{"compound": "KAsS3", "space_group": "P1", "system": "Se substituting for S (2-fold site), 1 in 18", "method": "TASK", "computed widest gap near the Fermi level [eV]": 2.708, "computed gap between filled and empty levels [eV]": 2.708}
{"compound": "SnPb3Se2Te2", "space_group": "P1, triclinic", "method": "MGGAC", "computed widest gap near the Fermi level [eV]": 0.695, "computed gap between filled and empty levels [eV]": 0.695}
{"compound": "InGaSTe", "system": "sheet", "method": "DFT-HSE06", "computed widest gap near the Fermi level [eV]": 2.320, "computed gap between filled and empty levels [eV]": 2.320}
{"compound": "As2SSe2", "space_group": "C2/m, monoclinic", "system": "Cd atom occupying an As lattice site (6-fold site), 1 in 12", "method": "HSE06+D3(BJ)", "computed widest gap near the Fermi level [eV]": 1.261, "computed gap between filled and empty levels [eV]": 0.000, "observed": "undoped As2SSe2 (amorphous): optical gap 1.94 eV"}
{"compound": "Bi2SrO4", "space_group": "C2/m, monoclinic", "system": "Br atom occupying an O lattice site (site 3 of 4), 1 in 16", "method": "rVV10", "computed widest gap near the Fermi level [eV]": 2.011, "computed gap between filled and empty levels [eV]": 0.000}
{"compound": "RbAcIn2Br6", "space_group": "R3", "system": "Mg substituting for In (site 1 of 2), 1 in 6", "method": "B3PW91", "computed widest gap near the Fermi level [eV]": 2.140, "computed gap between filled and empty levels [eV]": 1.499, "net spin moment of the cell [μB]": 1, "largest spin moment on one atom [μB]": 0.181}
{"compound": "CoSeBr", "space_group": "P-1, triclinic", "system": "Bi atom occupying a Se lattice site, 1 in 12", "method": "r²SCAN+rVV10", "computed widest gap near the Fermi level [eV]": 0.566, "computed gap between filled and empty levels [eV]": 0.566}
{"compound": "ZnN4H8Cl2", "space_group": "C2/m", "system": "Br substituting for Cl, 1 in 6", "method": "DFT-HSE06", "computed widest gap near the Fermi level [eV]": 6.050, "computed gap between filled and empty levels [eV]": 6.050}
{"compound": "Cu2ZnSnSe4", "space_group": "I-42m", "method": "DFT-HSE06", "computed widest gap near the Fermi level [eV]": 0.701, "computed gap between filled and empty levels [eV]": 0.701, "observed": "Cu2ZnSnSe4 (I-4): band gap 1.0 eV"}
{"compound": "Zn3S2Se", "space_group": "Pm, monoclinic", "system": "In atom occupying a Zn lattice site (site 4 of 6), 1 in 12", "method": "SCAN+rVV10", "computed widest gap near the Fermi level [eV]": 1.554, "computed gap between filled and empty levels [eV]": 0.000}
{"compound": "HfZrTi2S8", "system": "sheet", "method": "DFT-PBEsol", "computed widest gap near the Fermi level [eV]": 0.297, "computed gap between filled and empty levels [eV]": 0.297}
{"compound": "oxide argyrodite Li6PO5Br", "method": "DFT-HSE06", "computed widest gap near the Fermi level [eV]": 7.076, "computed gap between filled and empty levels [eV]": 7.076}
{"compound": "rock salt AlN", "system": "As atom occupying a N lattice site, 1 in 27", "method": "GW (G0W0@HSE06)", "computed widest gap near the Fermi level [eV]": 5.009, "computed gap between filled and empty levels [eV]": 5.009, "observed": "undoped AlN (P63mc): band gap 6.0 eV (direct)"}
{"compound": "SbAsS3", "space_group": "Pnma, orthorhombic", "system": "Hg atom occupying a Sb lattice site, 1 in 8", "method": "TASK", "remark": "doubtful: the cells may differ in a second way, such as a distortion that only some of them made, so their differences needn't come from the stated change", "computed widest gap near the Fermi level [eV]": 1.887, "computed gap between filled and empty levels [eV]": 0.000, "observed": "SbAsS3 (amorphous): optical gap 1.93 eV (film, 298 K, indirect allowed Tauc fit, as-prepared, optical transmission)"}
{"compound": "Bi2Sr3S4Te2", "space_group": "R-3m, rhombohedral", "method": "TM", "computed widest gap near the Fermi level [eV]": 1.151, "computed gap between filled and empty levels [eV]": 1.151}
{"compound": "YK2SbTe4", "space_group": "P2/m, monoclinic", "system": "Bi atom occupying a Te lattice site (next to 2 Sb and 1 Y), 1 in 16", "method": "DFT-HSE06", "computed widest gap near the Fermi level [eV]": 1.295, "computed gap between filled and empty levels [eV]": 0.000, "net spin moment of the cell [μB]": 1, "largest spin moment on one atom [μB]": 0.142}
{"compound": "GaLaSe2", "space_group": "C2, monoclinic", "system": "neutral vacancy on the La sublattice, 32-atom cell", "method": "optPBE-vdW", "computed widest gap near the Fermi level [eV]": 0.456, "computed gap between filled and empty levels [eV]": 0.000}
{"compound": "ordered In0.375Ga0.625P0.25As0.75", "space_group": "Cm, monoclinic", "method": "r²SCANh", "computed widest gap near the Fermi level [eV]": 0.822, "computed gap between filled and empty levels [eV]": 0.822}
{"compound": "ordered Mg0.25Cd0.75Te", "space_group": "Amm2, orthorhombic", "system": "Bi atom occupying a Te lattice site (next to 2 Cd and 2 Mg), 1 in 16", "method": "DFT-HSE06", "computed widest gap near the Fermi level [eV]": 1.366, "computed gap between filled and empty levels [eV]": 0.000}
{"compound": "Gd2GeO5", "space_group": "P21/c", "system": "Ta substituting for Ge, 1 in 4", "method": "DFT-HSE06", "computed widest gap near the Fermi level [eV]": 5.208, "computed gap between filled and empty levels [eV]": 0.000}
{"compound": "LiRb2AsO4", "space_group": "Cmc2_1, orthorhombic", "system": "F atom occupying an O lattice site (site 3 of 3), 1 in 24", "method": "DSH", "computed widest gap near the Fermi level [eV]": 4.961, "computed gap between filled and empty levels [eV]": 4.961, "net spin moment of the cell [μB]": 1, "largest spin moment on one atom [μB]": 0.255}
{"compound": "YSc5AlN7", "space_group": "Cm", "method": "AK13", "computed widest gap near the Fermi level [eV]": 0.919, "computed gap between filled and empty levels [eV]": 0.919}
{"compound": "YSeF", "space_group": "Pnma, orthorhombic", "system": "P atom occupying a Se lattice site, 1 in 8", "method": "DD-RSH-CAM", "remark": "doubtful: the moment doesn't fit the electron count, so bands are partly filled on this k-mesh", "computed widest gap near the Fermi level [eV]": 2.673, "computed gap between filled and empty levels [eV]": 0.000, "net spin moment of the cell [μB]": 0.500, "largest spin moment on one atom [μB]": 0.186}
{"compound": "ordered Ga0.25Al0.75N", "space_group": "Cc, monoclinic", "method": "rev-vdW-DF2", "computed widest gap near the Fermi level [eV]": 3.331, "computed gap between filled and empty levels [eV]": 3.331, "observed": "Ga0.25Al0.75N (alloy, wurtzite, P63mc): band gap 5.25 eV (film, 300 K, deep-UV photoluminescence)"}